Crystal & Symmetry & Case & Functional & Remark & Result & experiment \\
\hline
tetradymite-type Bi$_2$Te$_2$Se & - & -3% strain applied along the [1$\bar{1}$00] axis & r²SCAN+D3(BJ)-ATM & - & average volume per atom 32.8 Å^3/atom & - \\
tetragonal Fe$_2$Co$_2$PtNi & P4/mmm & - & PET-OMat-S (machine-learned potential) & - & average volume per atom 12.1 Å^3/atom & - \\
cubic MnIrCoGe & F$\bar{4}$3m & - & LDA & - & lowest zone-center optical phonon frequency (negative if imaginary) 185.8 1/cm & - \\
MoRuNi2 & I4/mmm & - & LAK & - & average volume per atom 13.0 Å^3/atom & - \\
BaSi2 & P6/mmm & - & MS0 & - & N(E) within ~0.2 eV of E$_F$ 0.507 states/eV per atom; average band velocity magnitude at E$_F$ 6.090 10⁵ m/s; total energy with respect to the P$\bar{3}$m1 structure 82.68 meV per atom & - \\
tetragonal ScTiPt$_2$ & P4/mmm & in the ScTiNi$_2$ lattice & r2SCAN & - & N(E) within ~0.2 eV of E$_F$ 0.951 states/eV per atom; average band velocity magnitude at E$_F$ 4.585 10⁵ m/s; isotropically averaged Drude plasma energy 6.638 eV; bare in-plane plasma frequency ω$_p$,ab 6.925 eV; intraband plasma frequency ω$_p$ (E ∥ c) 6.024 eV; ⟨ρλ⟩ (orientational average) 6.108 10⁻¹⁶ Ω m² & - \\
Sc2AlSiGe & Imm2 & - & PBEsol & - & N(E) within ~0.2 eV of E$_F$ 0.497 states/eV per atom; isotropic shear modulus μ (Hill approximation) 64.82 GPa; E$_{VRH}$ 159.9 GPa; Voigt-Reuss-Hill Poisson ratio ν$_{VRH}$ 0.233; polycrystalline longitudinal sound velocity 6.742 km/s; speed of sound (shear waves, polycrystal) 3.976 km/s & - \\
Ag3DyGa2 & P6/mmm & on the lattice of DyCu3Ga2 & r2SCAN & doubtful & N(E) within ~0.2 eV of E$_F$ 1.159 states/eV per atom; spin polarisation near the Fermi level -67.40 % & - \\
orthorhombic CdPtSn$_2$O$_6$ & Cmmm & - & TM & - & N(E) within ~0.2 eV of E$_F$ 0.076 states/eV per atom & - \\
orthorhombic Ti$_3$MoN$_2$ & Imm2 & - & PBEsol & without LO-TO splitting & highest phonon wavenumber at q = 0 (without LO–TO splitting) 677 1/cm & - \\
Ba2CrSbO6 & Fm-3m & +1.5% biaxial strain in the (111) plane & r2SCAN & doubtful: two programs disagree under PBEsol & lowest zone-center optical phonon frequency (negative if imaginary) 124.1 1/cm & - \\
orthorhombic Li$_5$NI$_2$ & Immm & - & PBEsol & - & average volume per atom 19.7 Å^3/atom & - \\
rhombohedral Y$_2$Se$_3$ & R$\bar{3}$m & - & r²SCAN+rVV10 & - & formation energy per atom -2.13 eV atom⁻¹ & - \\
cubic HfPtSi & F$\bar{4}$3m & - & LDA & - & average volume per atom 18.0 Å^3/atom & HfPtSi (Pnma): volume = 15.91 Å³/atom (diffraction) \\
monoclinic Ag$_3$In$_2$GaO$_6$ & C2/m & - & LDA & - & calculated bandgap 0.49 eV & - \\
monoclinic Bi$_2$S$_3$ & C2/m & - & rVV10 & doubtful: it relaxed to a cell whose proportions differ from the given one's by over 8% & lowest zone-center optical phonon frequency (negative if imaginary) 40.30 1/cm & - \\
orthorhombic AlCoIrNi & Pmmm & - & HISS & doubtful: it relaxed to a cell whose proportions differ from the given one's by over 8%; without LO-TO splitting & highest phonon wavenumber at q = 0 (without LO–TO splitting) 310 1/cm & - \\
tetragonal AgCd$_2$InS$_4$ & I$\bar{4}$2m & (001)-plane biaxial strain: -4.5% & r2SCAN & doubtful & ε(0) 9.3 & - \\
orthorhombic In$_3$Ga$_2$P$_3$As$_2$ & Imm2 & (001)-plane biaxial strain: +2% & PBEsol & - & average volume per atom 24.7 Å^3/atom & - \\
triclinic Lu$_2$IClBr$_4$ & P1 & - & r²SCAN+D3(BJ) & - & lowest zone-center optical phonon frequency (negative if imaginary) 42.17 1/cm & - \\
orthorhombic perovskite BaTiO$_3$ & - & applied [100]–[001] shear of +3.38% & r2SCAN & - & ε(0) 38.1 & unstrained BaTiO3 (orthorhombic perovskite, Amm2): static permittivity = 800 (213 to 268 K, approximate, below 100 MHz) \\
tetragonal Ba$_2$Sr$_2$P$_2$O & I4/mmm & - & HSE06 & - & lowest zone-center optical phonon frequency (negative if imaginary) 54.89 1/cm & - \\
rhombohedral PbBrI & R$\bar{3}$m & (0001)-plane biaxial strain: +2% & r²SCAN+D3(BJ) & - & energy difference ΔE with respect to the unstrained lattice 2.607 meV per atom; mean in-plane stress (negative in compression) 0.523 GPa & - \\
cubic YScCuNi & F$\bar{4}$3m & - & PBEsol+DMFT & - & largest long-lived d-shell local moment in the paramagnetic state 0.072 Bohr magnetons; largest instantaneous d-shell magnetic moment 1.013 Bohr magnetons; quasiparticle mass renormalization 1.102 & - \\
hexagonal NiGa$_2$Al$_6$ & P$\bar{6}$2m & - & PET-OMat-S (machine-learned potential) & - & lowest zone-center optical phonon frequency (negative if imaginary) 86.86 1/cm & - \\
tetragonal PdAu$_2$In & P4/mmm & - & LDA & - & N(E) within ~0.2 eV of E$_F$ 0.453 states/eV per atom; average band velocity magnitude at E$_F$ 6.728 10⁵ m/s & - \\
Ba2V2Se2OF2 & I4/mmm & - & GAM & not the ground state & average volume per atom 20.3 Å^3/atom & - \\
rhombohedral CsI$_3$ & R$\bar{3}$m & - & HISS & - & calculated lowest direct band-gap energy E$_{dir}$ 3.277 eV & CsI3 (Pnma): band gap = 1.79 eV (single crystal) \\
tetragonal K$_2$YbCl$_4$ & I4/mmm & - & PBEsol & - & average volume per atom 31.2 Å^3/atom & - \\
3R-MoSSe & R3m & at 6 GPa & GFN1-xTB (tight binding) & doubtful: it relaxed to a cell whose proportions differ from the given one's by over 8%; without LO-TO splitting & highest phonon wavenumber at q = 0 (without LO–TO splitting) 376 1/cm & MoSSe (Janus 2H-type monolayer, P3m1): highest zone-centre phonon = 441 cm⁻¹ (monolayer, 298 K, Raman) \\
orthorhombic CoGe & Pnma & (010)-plane biaxial strain: -3% & r2SCAN & - & N(E) within ~0.2 eV of E$_F$ 0.774 states/eV per atom; energy difference ΔE with respect to the unstrained lattice 10.30 meV per atom; mean in-plane stress (negative in compression) -3.106 GPa & - \\
orthorhombic PbMg$_3$SSe$_3$ & Pmm2 & - & r2SCAN & - & mass density 4.069 g/cm3; ⟨d$_{NN}$⟩ 2.582 angstrom; cell parameter a 4.234 angstrom; b-axis length 9.015 angstrom; lattice parameter c 5.871 angstrom; ⟨d$_{NN}$⟩ (Mg site, 4-fold coordination) 2.554 angstrom & - \\